Simulation summary

* HfZrTiN3 (hafnium zirconium titanium nitride) (space group C2, No. 5), B replacing N (site 2 of 3), 1 of 15 replaced: r2SCAN N(E) within ~0.4 eV of E_F 0.358 states/eV per atom
* IrPd2NiGe2 (iridium palladium nickel germanide) (space group P21/m, No. 11): r2SCAN N(E) within ~0.4 eV of E_F 0.362 states/eV per atom
* cubic CsCdCl3 (space group Pm-3m, No. 221): LDA longitudinal acoustic velocity (polycrystalline average) 3.958 km/s, polycrystalline transverse sound velocity 2.071 km/s, elastic-constant Debye temperature T_D 231.0 K
* InGaN2 (indium gallium nitride), film, in (010) orientation,, ca. 12 Å thick, in the ordered crystal's own setting: PBEsol ionization energy 5.16 eV
* α-WB: PBEsol enthalpy of formation -0.42 eV/atom [experimental value: formation enthalpy -17 kcal/mol (298 K)]
* SnGe3 (space group R3m), Si substituting for Ge (next to 4 Ge), under +0.5% of biaxial strain in the (0001) plane ({111} on the underlying cubic axes), 1 in 21: PBEsol N(E) within ~0.4 eV of E_F 0.086 states/eV per atom
* rock-salt ZnO, neutral Zn vacancy, calculated in a cell of 32 atoms: r2SCAN average outward displacement of the defect's nearest neighbors 0.150 Å, maximum atomic displacement in the host lattice 0.150 Å
* MgMnZn2Cl8 (magnesium manganese zinc chloride), Al replacing Zn in a sheet, 1 of 6 replaced: PBE workfunction 3.81 eV
* TaNbO5 (tantalum niobium oxide) (space group P21/m, No. 11), (010) slab, film 5.8 angstroms in thickness: MACE-MPA-0 (machine-learned potential) surface energy σ 0.58 J/m2
* (11-20)-oriented theta-TaN surface, film 5.9 angstroms in thickness: WC (remark: doubtful: it includes the strain energy of another functional's geometry) surface energy σ 3.56 J/m2
* Ta2O5 (tantalum oxide) (space group Cmmm, No. 65): PET-OMat-S (machine-learned potential) average volume per atom 14.1 A^3/atom [experimental value: Ta2O5 (Pmmm): volume 12.73 Å³/atom (diffraction)]
* gray tin (Sn): PET-OMAD-S (machine-learned potential) average volume per atom 34.8 A^3/atom [experimental value: volume 34.19 Å³/atom (diffraction)]